MS-PBEl run on magnesium selenide in #160 finished: theoretical direct gap Eg,dir = 3.455 eV; vs experiment: MgSe (zinc blende, F-43m): band gap 4.05 eV (300 K)
GW (G0W0 from PBEsol) run on CsInO₂ in #166, on the lattice of RbInO2 finished: theoretical direct gap Eg,dir = 3.779 eV
HSEsol run on B₂NP in #156, +3% biaxial strain in the (10-10) plane, other dimensions held finished: theoretical direct gap Eg,dir = 1.419 eV, ΔE vs. the undeformed cell = 29.46 meV/atom, average in-plane stress (σxx + σyy)/2 (tensile > 0) = 17.44 GPa
optB86b-vdW run on In4Al3N7 in R3m finished: theoretical direct gap Eg,dir = 0.479 eV
DFT-HSE06 run on Rb₂NaP in #194, -1.5% biaxial strain in the (0001) plane finished: theoretical direct gap Eg,dir = 0.833 eV, ΔE vs. the undeformed cell = 1.616 meV/atom, average in-plane stress (σxx + σyy)/2 (tensile > 0) = -0.509 GPa
DFT-PBEsol run on ordered Ba₀.₈Ca₀.₂Se in #139, on the lattice of Ba4CaTe5 finished: theoretical direct gap Eg,dir = 2.046 eV
DFT-HSE06 run on Ba₄Hf₃O₁₀ in #139, at 8 GPa finished: theoretical direct gap Eg,dir = 5.316 eV
DFT-HSE06 run on In2O3 in Pbcn, +3% biaxial strain in the (010) plane, other dimensions held finished: theoretical direct gap Eg,dir = 2.167 eV, ΔE vs. the undeformed cell = 26.48 meV/atom, average in-plane stress (σxx + σyy)/2 (tensile > 0) = 10.69 GPa; vs experiment: unstrained In2O3 (cubic bixbyite, Ia-3): band gap 2.9 eV
DFT-HSE06 run on CuAu-ordered AISe finished: theoretical direct gap Eg,dir = 0.748 eV, hole effective mass mh* harmonically averaged over directions = 0.228 m0; vs experiment: AgInSe2 (chalcopyrite, I-42d): band gap 1.2 eV (direct)
TASK run on In₅GaP₅As in #156, +2% biaxial strain in the (11-20) plane finished: theoretical direct gap Eg,dir = 0.830 eV
DFT-HSE06 run on BaSrMgMoO6 in F-43m finished: theoretical direct gap Eg,dir = 3.601 eV, polycrystalline shear modulus in the Voigt-Reuss-Hill approximation = 83.93 GPa, modulus of elasticity (Hill average) = 209.2 GPa, elastic stiffness constant C11 = 230.8 GPa, elastic stiffness constant C12 = 90.81 GPa, elastic stiffness constant C44 = 94.74 GPa
evGW0@r²SCAN run on ScAuGe in #216, -1.6% uniaxial strain along [111] finished: theoretical direct gap Eg,dir = 0.956 eV
evGW0@r²SCAN run on montroydite (HgO) in Pnma finished: theoretical direct gap Eg,dir = 3.246 eV
r²SCAN+SOC run on Sb₃AsS₂Se₄ in #8 finished: theoretical direct gap Eg,dir = 0.424 eV
revM11 run on NbRhGe in #216, +1.5% uniaxial strain along [110], other dimensions held finished: theoretical direct gap Eg,dir = 6.308 eV
DFT-r2SCAN run on CaAl₂B₂O₇ in #155 finished: theoretical direct gap Eg,dir = 5.400 eV